crystal & symmetry & case & theory & remark & result & experimental value \\
\hline
Pt3Se4Te2 & Cm, #8 & at a pressure of 4.5 GPa & r²SCAN+D3(BJ) & - & mean density of states in a window of roughly ±0.2 eV centred on EF 0.296 states/eV per atom & - \\
MgCdGe & F-43m, #216 & - & PBEsol & - & G_Hill 22.28 GPa; VRH-averaged elastic modulus E 58.80 GPa; elastic stiffness constant C11 84.46 GPa; elastic stiffness constant C12 39.17 GPa; elastic stiffness constant C44 22.05 GPa; Poisson's ratio νH in the Hill approximation 0.319 & - \\
Ga2Sn4BiAs & Aem2, #39 & under biaxial strain of +2.4% in the (001) plane & r²SCAN+SOC & - & theoretical band gap 0.0 eV & - \\
InSbSeTe2 & R-3m & R-3m order with 0% unlike pairs & rev-vdW-DF2 & - & enthalpy of formation -0.2 eV/atom & - \\
Sr2MnWO6 & P21/c, #14 & under biaxial strain of +0.8% in the (100) plane & r2SCAN & not the ground state & average volume per atom 13 Å3/atom & unstrained Sr2MnWO6 (P21/c): volume 12.92 Å³/atom (diffraction) \\
Nb3Ru4Ag & I4/mmm & - & PBEsol & - & elastic stiffness constant C33 337.4 GPa; elastic stiffness constant C44 105.3 GPa; Poisson's ratio νH in the Hill approximation 0.329; isotropic aggregate VP 5.891 km/s; aggregate shear-wave velocity VS 2.973 km/s; elastic Debye temperature θD 399.6 K & - \\
Nb2WMoCo8 & P3m1, #156 & - & PBEsol & without LO-TO splitting & highest phonon wavenumber at q = 0 (without LO–TO splitting) 399 cm^-1 & - \\
NiPtO4 & P-3m1, #164 & - & rVV10 & doubtful: the gap is so narrow that the bands may be inverted & electron effective mass m* 1.23 m_e & - \\